DFT results

| Crystal | Symmetry | System | measured | Theory | Remark | Result |
|---|---|---|---|---|---|---|
| RuO₂ | P4₂/mnm | - | volume = 10.46 Å³/atom (diffraction) | LDA | - | volume per atom 10.1 Å^3/atom |
| CsRbZrCl6 | F-43m | -1.6% uniaxial strain along [110] | - | HSE06@PBE | - | computed Eg (direct) 5.338 eV |
| VSc₄N₅ | R-3m | - | - | MACE-MPA-0 (machine-learned potential) | - | E_f -1.77 eV atom⁻¹ |
| Zn₂GeSiN₄ | P2₁ | +4.5% biaxial strain in the (100) plane | - | PET-OMat-S (machine-learned potential) | - | strain energy 47.95 meV/atom; average in-plane normal stress (+ tensile, − compressive) 14.28 GPa |
| η-Sn₄Au | Ccce | -2.25% biaxial strain in the (001) plane | - | PBEsol | doubtful | strain energy 9.460 meV/atom |
| Zn2HfSnO6 | R3 | - | - | MACE-MPA-0+D3(BJ) (machine-learned potential) | - | volume per atom 11.6 Å^3/atom |
| Ni₃PdCo₃Fe | P-4m2 | -1.2% uniaxial strain along [001] | - | PBEsol | - | volume per atom 11.0 Å^3/atom |
| LiNbO3-type TiMgO₃ | - | - | TiMgO3 (geikielite, R-3): formation enthalpy = -3.2598 eV/atom (298.15 K) | r²SCAN+rVV10 | - | E_f -3.28 eV atom⁻¹ |
| WMoGeSi3 | P4mm | - | - | PBEsol | - | E_f -0.41 eV atom⁻¹ |
| ZrTiMo4N6 | P-3m1 | +0.75% biaxial strain in the (0001) plane | - | PET-OMAD-S (machine-learned potential) | - | volume per atom 10.2 Å^3/atom |
| ordered Cd₀.₅Zn₀.₅Te | P3m1 | +1.6% biaxial strain in the (0001) plane | - | r2SCAN | - | electron effective mass m* 0.11 m_e |
| ordered Hf₀.₇₅Zr₀.₂₅O₂ | C2/m | - | - | LDA | - | harmonic average of the effective mass of holes over crystal directions 1.921 m_e |
| NbTaLi₂O₆ | R-3 | +1.5% uniaxial strain along [1-100], other dimensions held | - | PBE | doubtful | electron effective mass m* 0.62 m_e |
| alpha-PbO2-type MgH₂ | - | started as Pbcn | MgH2 (P42/mnm): volume = 10.27 Å³/atom (diffraction) | PBEsol | - | volume per atom 9.8 Å^3/atom |
| TiSSe | C2/m | - | - | r²SCAN+rVV10 | - | DOS within ~0.2 eV of EF 0.107 states/eV per atom |
| MnP-type NiSi | - | -0.5% biaxial strain in the (100) plane | - | GFN1-xTB (tight binding) | doubtful: it relaxed to a cell whose proportions differ from the given one's by over 8% | strain energy 0.128 meV/atom; average in-plane normal stress (+ tensile, − compressive) -0.569 GPa |